Computed values

Task: estimate the PBEsol result for InLaNi2 [P6_3/mmc, No. 194].
Answer: softest optical mode frequency at q = 0 (negative if unstable) 56.54 cm^-1

Task: estimate the HLE17 result for a film with its surfaces parallel to the (100) planes of BaCuFS (~8 Å thick, outermost F replaced by Br).
Answer: theoretical VBM–CBM gap 2.49 eV

Task: estimate the HSE06 result for the (100) surface of BaIn2Te4 [I422] (4.2 Å film).
Answer: specific surface energy 0.17 J/m2

Q: What does r2SCAN give for Ti replacing In (TiIn) in AgCd2InS4 [I-42m, No. 121] (sublattice concentration 1/5)?
A: The lattice parameter a is 5.865 Å, the c is 11.54 Å, the average distance from the dopant site to its 4 nearest neighbors is 2.364 Å and the relative change in volume per atom is -0.772 %.

Q: What does r2SCAN give for Zr replacing Ta (ZrTa) in CGaTa2 MAX phase [P6_3/mmc, No. 194] (sublattice concentration 1/16)?
A: The substitution energy E_sub is -0.64 eV.

Q: What does HSE12 give for the (010) surface of Al2As3B [Imm2, No. 44] (film 22.8 angstroms in thickness) (remark: doubtful: it includes the strain energy of another functional's geometry)?
A: The specific surface energy is 1.08 J/m2.

Task: estimate the r2SCAN result for the neutral N interstitial (N_i) in Hf4MgZr5 [P4/mmm, No. 123] (supercell of 40 atoms).
Answer: maximum displacement of a host atom from its unrelaxed position 0.089 Å

Task: estimate the MACE-MPA-0 (machine-learned potential) result for MgHg3STe3 [Pm].
Answer: GH 13.83 GPa, polycrystalline Young's modulus (Hill) 36.82 GPa, frequency of the highest optical mode at Γ in the computed cell 273.8 cm^-1, ν (Hill average) 0.331, speed of sound (longitudinal, polycrystalline) 2.932 km s⁻¹ and polycrystalline shear wave velocity 1.473 km s⁻¹

Task: estimate the HSE06 result for ZrPt5Zn4 [P4/mmm].
Answer: DOS within ~0.2 eV of EF 0.290 states/eV per atom

Task: estimate the r2SCAN result for the (010) surface of Au6In2Pd [C2/m, No. 12] (film 6.2 angstroms in thickness).
Answer: specific surface energy 1.01 J/m2

Q: What does HSE06 give for a neutral N interstitial in In4GaAlN6 [P3] (36-atom cell, from the pure elements) (remark: doubtful: it includes the strain energy of another functional's geometry)?
A: The defect formation enthalpy ΔHf is 3.41 eV.

Task: estimate the PBEsol result for Bi replacing Te (BiTe) in K3NbSe2Te2 [Fmm2, No. 42] (sublattice concentration 1/8).
Answer: theoretical gap between the highest occupied and lowest unoccupied levels 0.020 eV

Task: estimate the r2SCAN result for N4W3Zr3 [C2, No. 5].
Answer: V/N 12.7 Å³/atom

Q: What does EAM (force field) give for the (001) surface of TiNiCu2 [P4/nmm] (10.4 Å film)?
A: The specific surface energy is 1.57 J/m2.

Q: What does r2SCAN+SOC give for a neutral vanadium vacancy (Vac_V) (next to 4 C and 2 N) in C3Hf2NV2 [Pmmm, No. 47] (supercell of 32 atoms)?
A: The DOS within ~0.4 eV of EF is 0.446 states/eV per atom.

Task: estimate the PBEsol result for a neutral N vacancy (VN) in BiInN2Ti4 [P-6m2, No. 187] (32-atom cell, μi = μi(pure element)).
Answer: defect formation enthalpy ΔHf 4.58 eV

Q: What does r2SCAN give for the neutral O interstitial (O_i) in Ga2HfZr [C2, No. 5] (supercell of 32 atoms)?
A: The DOS within ~0.4 eV of EF is 0.456 states/eV per atom.

Q: What does HISS+SOC give for La2Ni3Si2 [C2/m]?
A: The DOS within ~0.2 eV of EF is 0.502 states/eV per atom.

Task: estimate the HSE06 result for SrTe3 [P-421m].
Answer: theoretical VBM–CBM gap 1.15 eV

Task: estimate the HSE06 result for SSeZr [Imma, No. 74].
Answer: theoretical VBM–CBM gap 0.72 eV
As measured, SSeZr (alloy, P-3m1) has a band gap of 1.32 eV (optical absorption).

Task: estimate the LDA result for the (100) surface of CuPt2 [Cmcm, No. 63] (film 7.5 angstroms in thickness) (remark: doubtful: it includes the strain energy of another functional's geometry).
Answer: specific surface energy 2.30 J/m2

Task: estimate the MS-B86bl result for Sb2STe2 [Pm] (remark: doubtful: it includes the strain energy of another functional's geometry).
Answer: formation energy per atom -0.09 eV per atom

Task: estimate the HISS result for a neutral native Sb interstitial (Sb_i) in MgRa2Sb2 [Ibam, No. 72] (supercell of 30 atoms).
Answer: total spin moment per cell 1 μ_B and largest single-site spin moment (m_max) 0.365 μ_B

Task: estimate the HSE06 result for Al2As3In4P3 [P3m1, No. 156].
Answer: theoretical width of the largest electronic gap close to EF 1.404 eV and theoretical gap between the highest occupied and lowest unoccupied levels 1.404 eV